Within DFT-PBEsol, SrSbBr(100) in Fdd2, #43 (4.9 Å thick film) (remark: doubtful: the cells may differ in a second way, such as a distortion that only some of them made, so their differences needn't come from the stated change) is found to have a mean distance to the nearest neighbour of 2.995 Å, a distance between the film's outermost nuclei of 3.603 Å and a shortest distance between two atoms of 2.681 Å. Within DFT-PBEsol, CaN₂(100) in I4/mmm, #139 (3.6 Å thick film) (remark: doubtful: it includes the strain energy of another functional's geometry) is found to have a surface energy of 0.61 J/m². Within DFT-PBE, InAlSe₃ in R32, #155 (remark: doubtful) is found to have an elastic constant C44 of 19.32 GPa, a Poisson's ratio (Hill average) of 0.337, a longitudinal speed of sound in a polycrystal of 4.255 km/s, a transverse speed of sound in a polycrystal of 2.111 km/s and an elastic Debye temperature of 245.1 K. Within PET-OMAD-S (machine-learned potential), Cs4SnTe3S in R3m is found to have a shear modulus (Hill average) of 5.21 GPa, a Young's modulus (Hill average) of 13.43 GPa, a highest zone-centre vibration of the computed cell of 333.7 cm⁻¹, an energy of mixing from Cs4SnS4 and Cs4SnTe4 in the P-43m structure of 11.39 meV/atom, a Poisson's ratio (Hill average) of 0.288 and a longitudinal speed of sound in a polycrystal of 2.015 km/s. The (11-20) surface of Al2NP in R3m (5.2 Å film) was studied in DFT-PBE, where its electron affinity equals 4.36 eV. SnSb₂Te₄ in R3̄m, #166 was studied in r2SCAN+rVV10, where its lattice constant a equals 4.340 Å and its lattice constant c equals 42.08 Å. Experiment gives SnSb2Te4 (R-3m) a = 4.298 Å (300 K, hexagonal setting, synchrotron powder XRD). YSc₂AlO₆ in R3, #146 was studied in DFT (LDA), where its density equals 4.528 g/cm³, its mean distance to the nearest neighbour equals 1.979 Å, its lattice constant a equals 5.246 Å, its lattice constant c equals 13.93 Å, its mean distance from Al to its 6 nearest neighbours equals 1.944 Å and its mean distance from Sc to its 6 nearest neighbours equals 2.099 Å. FePt2Ag in C2/m was studied in WC, where its calculated band gap equals 0.00 eV.